Computed values

As measured, LaScO3 (Pnma) has a refractive index of 2.11 (film, ellipsometry at 400 nm). Within HSE06+BSE, lanthanum scandium oxide (R3c) (remark: doubtful) is found to have an EB of the lowest-lying direct exciton of 0.438 eV, a lowest bright exciton energy of 5.455 eV and an index of refraction n at a wavelength of 589 nm accounting for electron-hole attraction of 2.195. Within HSE06+BSE, mercuric cyanamide (P21/c) is found to have an EB of the lowest-lying direct exciton of 0.536 eV and an index of refraction n at a wavelength of 589 nm accounting for electron-hole attraction of 2.287.